Simulation summary

ThCoSi [#71]
functional: DFT (PBE)
average volume per atom: 19.3 A^3/atom

Tb2RuGe2 [C2/m]
functional: DFT (PBE)
average volume per atom: 21.0 A^3/atom
experimental value: volume 20.61 Å³/atom (diffraction)

Ba3SrTa2O9 [#194]
functional: r2SCAN meta-GGA
average volume per atom: 16.6 A^3/atom
experimental value: volume 16.34 Å³/atom (diffraction)

Na4HgAs2 [#194]
functional: r2SCAN+rVV10
average volume per atom: 27.7 A^3/atom

CdCl2-type NiO2
functional: r2SCAN+rVV10
average volume per atom: 9.7 A^3/atom

LuAcS3 [#63]
functional: r2SCAN meta-GGA
average volume per atom: 24.8 A^3/atom

LaThAl2 [Amm2]
functional: r2SCAN meta-GGA
average volume per atom: 28.3 A^3/atom

Zr3AlO [#221]
functional: DFT (PBEsol)
average volume per atom: 17.0 A^3/atom

KMn4AsS3 [#38]
functional: r2SCAN meta-GGA
average volume per atom: 25.4 A^3/atom

CsCoO2 [#15]
functional: r2SCAN+U
average volume per atom: 20.4 A^3/atom

NaLiWO4 [#63]
functional: DFT (PBE)
average volume per atom: 14.2 A^3/atom

CaYF5 [#123]
functional: r2SCAN meta-GGA
average volume per atom: 12.2 A^3/atom